Computed values

We ran WC on O2 Pb1 S1 Sn1 [I4mm] and found that its DOS near E_F (about ±0.2 eV) is 0.349 states/eV per atom.
We ran PET-OMat-S (machine-learned potential) on ordered CoGe1.75Si0.25 [C2] (+1.5% uniaxial strain along [100], other dimensions held) and found that its E_strained − E_unstrained is 2.102 meV/atom and its axial stress under uniaxial loading (tensile positive) is 3.070 GPa.
We ran AM05 on B5 C1 Mg3 [Amm2] (+1.2% biaxial strain in the (010) plane) and found that its DOS near E_F (about ±0.2 eV) is 0.160 states/eV per atom.
We ran r2SCAN+rVV10 on Ge4 S1 Se1 Te2 [Pm] (-2.4% biaxial strain in the (001) plane) and found that its volume is 24.5 Å3/atom.
As measured, Ni (Fm-3m) has an ordered moment of 0.62 μB (for Ni, neutron scattering). When body-centered cubic nickel is calculated with RPBE, the DOS near E_F (about ±0.2 eV) is 1.653 states/eV per atom, the average v_F is 2.668 10⁵ m/s, the DOS spin polarization near E_F is -72.50 % and the maximum local spin moment is 0.630 μ_B.
We ran DFT (LDA) on TiZnGa2 [P4/mmm] and found that its DOS near E_F (about ±0.2 eV) is 0.307 states/eV per atom and its average v_F is 6.330 10⁵ m/s.
When Nb1 O5 Ta1 [Pm] (+2.4% biaxial strain in the (001) plane, other dimensions held) is calculated with PET-OMAD-S (machine-learned potential) (remark: without LO-TO splitting), the highest phonon wavenumber at q = 0 (without LO–TO splitting) is 754 1/cm.
When Cd1 Li2 Mn3 O8 [R-3m] (+3% biaxial strain in the (11-20) plane, other dimensions held) is calculated with DFT-PBE (remark: doubtful), the E_strained − E_unstrained is 12.67 meV/atom.